Simulation summary

Calculations on Ti₆MoCo₅ (Immm) with r2SCAN yield a bulk modulus B of 160 GPa. Experiment gives Fe5Si3 (P63/mcm) a bulk modulus of 172 GPa (Synchrotron XRD to 96 GPa). Calculations on Fe₅Si₃ (R3̄m) with r2SCAN yield a bulk modulus B of 256 GPa. Calculations on K₂MnO₃ (Cmcm) with r2SCAN+U yield a bulk modulus B of 63 GPa. With r2SCAN, we obtain for Sr₂Co₄GaSi₃ (P4mm) a bulk modulus B of 79 GPa. Calculations on Tm4Mn4Sn7 (I4/mmm) with r2SCAN yield a bulk modulus B of 71 GPa. With r2SCAN, we obtain for Ti₂NiSi₂ (C2/m) a bulk modulus B of 171 GPa. Experimentally, GdNbO4 (C2/c) has a bulk modulus of 164 GPa (powder, high-pressure X-ray diffraction). With r2SCAN, we obtain for GdNbO4 (C2/c) a bulk modulus B of 144 GPa. Calculations on CaNi₄O₆ (Cmcm) with r2SCAN yield a bulk modulus B of 182 GPa.